compound, symmetry, case, method, remark, result, measured
CdSiF6, R-3, under biaxial strain of +1% in the (10-10) plane, DD-PBE0, -, computed smallest direct gap 11.58 eV, -
LaAgZnAl2, Imm2, -, PET-MAD-S 1.6 (machine-learned potential), -, shear modulus (Hill average) 36.63 GPa; Young's modulus (Hill average) 94.99 GPa; Poisson's ratio (Hill average) 0.297; longitudinal speed of sound in a polycrystal 4.605 km/s; transverse speed of sound in a polycrystal 2.476 km/s; elastic Debye temperature 301.4 K, -
La2GeMoO8, I-4, -, DFT (r2SCAN), -, volume 14 Å³ per atom, -
VZn3Ga3, R-3m, -, PET-MAD-S 1.6 (machine-learned potential), without LO-TO splitting, top optical phonon 278 cm⁻¹, -
Sn2S3, C2/m, -, r2SCAN+rVV10+SOC, -, volume 23 Å³ per atom, Sn2S3 (Pnma): volume = 23.34 Å³/atom (diffraction)
KHS, P21/m, +1.2% biaxial strain in the (001) plane, hybrid DFT (HSE06), -, computed smallest direct gap 4.330 eV, -
YRh2NiB, P4/mmm, -, hybrid DFT (HSE06), -, density of states within about 0.2 eV of the Fermi level 0.051 states/eV per atom; shear modulus (Hill average) 86.78 GPa; Young's modulus (Hill average) 225.6 GPa; elastic constant C11 351.7 GPa; elastic constant C12 125.7 GPa; elastic constant C13 106.6 GPa, -
ZnZr, P4/nmm, -, DFT (r2SCAN), -, volume 19 Å³ per atom, ZnZr (Pm-3m): volume = 18.56 Å³/atom (diffraction)
TlYTe2, R3m, lattice parameters set to TlBiTe2 values, DFT (r2SCAN), -, lowest optical phonon at the zone centre (negative if imaginary) 39.77 cm⁻¹, -
MoWReS5Te, Cm, -, r2SCAN+D3(BJ), -, energy of formation -0.7 eV per atom, -
CsRbCa2As2, P4mm, -, MACE-MPA-0 (machine-learned potential), without LO-TO splitting, top optical phonon 203 cm⁻¹, -
Ga3SnCN3, Pm, -, PET-OMat-S (machine-learned potential), -, shear modulus (Hill average) 99.49 GPa; Young's modulus (Hill average) 243.9 GPa; Poisson's ratio (Hill average) 0.226; Vickers hardness (empirical estimate) 15.02 GPa; longitudinal speed of sound in a polycrystal 6.786 km/s; transverse speed of sound in a polycrystal 4.038 km/s, -
Cd5Hg3S8, P3m1, -3% biaxial strain in the (0001) plane, DFT-PBEsol, -, computed band gap 0.2 eV, -
Zn4Al, Cmmm, -, hybrid DFT (HSE06), -, density of states within about 0.2 eV of the Fermi level 0.240 states/eV per atom, -
Pd2CuSn, I4/mmm, under biaxial strain of -4.5% in the (010) plane, DFT (r2SCAN), -, lattice constant a 4.155 Å; lattice constant c 7.071 Å; density 10.83 g/cm³; mean distance to the nearest neighbour 2.728 Å; shortest distance from Pd to its first shell of neighbours 2.728 Å; longest distance from Pd to its first shell of neighbours 3.117 Å, "unstrained Pd2CuSn (cabriite, Pmmm): density = 10.73 g/cm³ (X-ray density)"
NaBeAs, P4/nmm, -, DFT-PBEsol, doubtful, mean electron mass 0.34 electron masses, -
ordered Sr0.5Ca0.5O2, C2, "under biaxial strain of +3% in the (001) plane, other dimensions fixed", hybrid DFT (HSE06), -, computed band gap 5.0 eV, -
TiTeHI, R3m, -, PET-OMat-S+D3(BJ) (machine-learned potential), without LO-TO splitting, top optical phonon 809 cm⁻¹, -
Ti2PtNiGe2, R3m, -, CAM-B3LYP, -, lowest optical phonon at the zone centre (negative if imaginary) 116.9 cm⁻¹, -
YGaAl2, P4/mmm, -, hybrid DFT (HSE06), -, volume 19 Å³ per atom, -
Au2HgSiS2Se2, C2, -, hybrid DFT (HSE06), -, energy of formation -0.3 eV per atom, -
MgTiCuZn, F-43m, under biaxial strain of +1% in the (110) plane, DFT-PBEsol, without LO-TO splitting, top optical phonon 292 cm⁻¹, -
MgTiFe4, F-43m, -, DFT-PBEsol, doubtful, energy of formation -0.2 eV per atom, -
TiIrAl5, P4/mmm, -, DFT-PBEsol, -, lowest optical phonon at the zone centre (negative if imaginary) 142.4 cm⁻¹, -
ordered Mg0.75Cd0.25S, Cmmm, -, GW (G0W0 from PBEsol), -, computed band gap 2.8 eV, -
RuIr2Cu, P4/mmm, -, DFT (r2SCAN), -, volume 13 Å³ per atom, -
ordered Sc2S2Te0.5Se0.5, C2/m, -, MGGAC, doubtful, hole mass (harmonic mean over directions) 0.685 m_e, -
ScTe, P4/nmm, -, optB88-vdW, -, computed band gap 0.0 eV, -
V2Ir3, I4/mmm, -, DFT (r2SCAN), -, density of states within about 0.2 eV of the Fermi level 1.387 states/eV per atom, -
YPt2Cu, P4/mmm, -, DFT-PBEsol, -, lowest optical phonon at the zone centre (negative if imaginary) 110.6 cm⁻¹; resistivity from phonons at 300 K (in the basal plane) 8.767 μΩ cm; resistivity from phonons at 300 K (along c) 6.237 μΩ cm; electron-phonon coupling constant λ 0.089; electrons' mean free path at 300 K 42.95 nm, -
BaSb2O6, P4/mmm, under biaxial strain of +1% in the (001) plane, PET-OMAD-S (machine-learned potential), -, lowest optical phonon at the zone centre (negative if imaginary) 83.80 cm⁻¹, -
ordered In0.5Al0.5Sb, P3m1, under biaxial strain of -0.75% in the (0001) plane, DFT (r2SCAN), without LO-TO splitting, top optical phonon 311 cm⁻¹, -